| crystal | symmetry | case | method | remark | result | measured |
|---|---|---|---|---|---|---|
| orthorhombic Y2TiO5 | - | - | HSE06, on the structure from r²SCAN+rVV10 | - | electronic permittivity in HSE06 3.85 | - |
| Mg1 S1 | F-43m | - | DFT-HSE06 | - | volume 23 Å³ per atom | Mg1 S1 (Fm-3m): volume = 17.61 Å³/atom (diffraction) |
| NbCuSi | Pnma | spin-orbit: if heavy | anisotropic Eliashberg theory in r²SCAN | - | superconducting temperature by anisotropic Eliashberg theory in r2SCAN, with any correction for spin-orbit coupling 0.0 K | - |
| Cu5 O10 V2 | P-1 | - | r²SCAN+U | - | volume 12 Å³ per atom | Cu5 O10 V2 (P21/c): volume = 11.50 Å³/atom (diffraction) |
| Be5 Se2 Te3 | C2 | temperature: 300 | derived from AMSET without the carriers' screening of phonons (r²SCAN's bands fitted to HSE06's, with spin-orbit coupling), and from the phonons' Boltzmann equation (r²SCAN+rVV10) | - | peak figure of merit with holes at 600 K for the lattice scaled from 300 K 0.058 | - |
| Hg3 In4 S1(001) slab | Cmmm | - | r²SCAN+rVV10 | - | surface energy 0.6 J/m² | - |
| ilmenite-type MgGeO3 | R-3 | - | DFT-r2SCAN | - | lattice thermal conductivity along a at 300 K by the Boltzmann equation in r2SCAN 18.22 W/(m K); lattice thermal conductivity along b at 300 K by the Boltzmann equation in r2SCAN 18.22 W/(m K); lattice thermal conductivity along c at 300 K by the Boltzmann equation in r2SCAN 14.44 W/(m K); free path beyond which half of the heat is carried at 300 K by the Boltzmann equation in r2SCAN 68.4 nm; mean lattice thermal conductivity with one isotope of each element at 300 K by the Boltzmann equation in r2SCAN 17.42 W/(m K); share of the heat-carrying phonons' scattering that is by four-phonon collisions at 300 K by the Boltzmann equation in r2SCAN 2.8 % | - |
| arsenopyrite-type RuSbTe | - | - | r²SCAN+rVV10 | - | lattice thermal conductivity along a at 300 K by the Boltzmann equation in r2SCAN 19.14 W/(m K); lattice thermal conductivity along b at 300 K by the Boltzmann equation in r2SCAN 19.67 W/(m K); lattice thermal conductivity along c at 300 K by the Boltzmann equation in r2SCAN 20.17 W/(m K); free path beyond which half of the heat is carried at 300 K by the Boltzmann equation in r2SCAN 99.5 nm; mean lattice thermal conductivity with one isotope of each element at 300 K by the Boltzmann equation in r2SCAN 20.70 W/(m K); share of the heat-carrying phonons' scattering that is by four-phonon collisions at 300 K by the Boltzmann equation in r2SCAN 2.9 % | - |
| Ba1 Mn6 O12 | C2/m | - | DFT-r2SCAN | - | shear modulus 51 GPa; Young's modulus 138 GPa | - |
| Au2 Ca1 Mg4 | P4_2/mnm | - | r²SCAN, from the optical spectrum | - | plasma energy of the free electrons 5.03 eV | - |
| ScMg2Zn | I4/mmm | (114) surface | DFT-r2SCAN | - | surface energy 1.1 J/m² | - |
| Ge1 Nd5 Se4 | I4/m | - | DFT-r2SCAN | - | formation energy -2.0 eV per atom | - |
| Bi1 Cs3 | Fm-3m | - | r²SCAN+rVV10 | - | bulk modulus 12 GPa | - |
| Ca2 Ge3 O8 | C2/m | temperature: 300 | Boltzmann equation in r²SCAN | - | mean lattice thermal conductivity in r2SCAN at 300 K 7.5 W/(m K); lattice thermal conductivity in its worst direction at 300 K by the Boltzmann equation in r2SCAN 6.04 W/(m K); ratio of the best direction's lattice thermal conductivity to the worst's at 300 K by the Boltzmann equation in r2SCAN 1.64; mean width of the phonons, as a share of their frequency, at 300 K by the Boltzmann equation in r2SCAN 2.49 %; share of the lattice thermal conductivity that is tunnelling between modes at 300 K by the Boltzmann equation in r2SCAN 6.46 % | - |
| Mg1 O12 P3 Ti1 V1 | R3c | - | r²SCAN+U | without scattering by spins | lattice thermal conductivity along a at 300 K by the Boltzmann equation in r2SCAN+U 3.18 W/(m K); lattice thermal conductivity along b at 300 K by the Boltzmann equation in r2SCAN+U 3.43 W/(m K); lattice thermal conductivity along c at 300 K by the Boltzmann equation in r2SCAN+U 3.24 W/(m K); lattice thermal conductivity in its best direction at 300 K by the Boltzmann equation in r2SCAN+U 3.59 W/(m K); mean lattice thermal conductivity with one isotope of each element at 300 K by the Boltzmann equation in r2SCAN+U 3.38 W/(m K) | - |
| Ag3VO4 | C2/c | - | DFT-r2SCAN | - | Debye mean of the sound speeds 1.61 km/s; highest sound speed in any direction 4.68 km/s; lowest sound speed in any direction 1.02 km/s; acoustic impedance of a polycrystal 23.6 MRayl; least lattice thermal conductivity at 300 K by Cahill's model 0.59 W/(m K) | - |
| Ga2 Ni3 Sr1 | Cmmm | spin-orbit: if heavy | DFT-r2SCAN | - | logarithmic mean energy of the phonons that couple in r2SCAN, with any correction for spin-orbit coupling 14.1 meV; London penetration depth without defects in r2SCAN, with any correction for spin-orbit coupling 49 nm; coherence length without defects in r2SCAN, with any correction for spin-orbit coupling 688 nm; product of λ and the phonons' mean square energy in r2SCAN, with any correction for spin-orbit coupling 116 meV² | - |
| Bi3 Cu1 Ti5 | P6_3/mcm | - | DFT-r2SCAN | - | bulk modulus 113 GPa | - |
| Mg6Se5S | C2/m | - | Boltzmann equation in the hybrid HSE06 | - | ratio of the best direction's lattice thermal conductivity to the worst's at 300 K by the Boltzmann equation in HSE06 1.42; lattice thermal conductivity in its worst direction at 300 K by the Boltzmann equation in HSE06 3.54 W/(m K); mean width of the phonons, as a share of their frequency, in HSE06 at 300 K 3.5 %; mean lattice thermal conductivity at 300 K by the Boltzmann equation in HSE06 4.29 W/(m K) | - |
| Ba1 Bi2 Pb2(001) slab | I4/mmm | - | r²SCAN+rVV10 | - | work function 3.7 eV | - |
| Er1 Ni1 Sn1 | Pnma | - | DFT-r2SCAN | - | volume 20 Å³ per atom | volume = 19.88 Å³/atom (diffraction) |
| Cd5 S4 Te1 | I-4m2 | - | strained cells' levels (r²SCAN, without spin-orbit coupling) | - | electrons' deformation potential 3.9 eV | - |
| As1 Ge1 P1 Zn1 | I2_12_12_1 | - | an optimally tuned hybrid (PBE-based, with a spin-orbit correction) | - | calculated excess of the least direct gap over the band gap, by the optimally tuned hybrid 0.04 eV | - |
| C3 Co1 N3 Sr3 | P6_3/m | - | AMSET without the carriers' screening of phonons (r²SCAN's bands fitted to HSE06's, with spin-orbit coupling) | - | mobility of holes at 600 K by AMSET 0.0 cm²/(V s); peak power factor with holes at 600 K by AMSET 2.6 μW/(cm K²); Seebeck coefficient with 10¹⁹ holes per cm³ at 600 K by AMSET 600 μV/K; peak figure of merit with holes at 600 K for an assumed lattice 0.15; mobility of holes at 600 K by AMSET along the second-best axis 0.0 cm²/(V s); rate at which polar phonons scatter holes in the pure crystal at 600 K 728.8 per ps | - |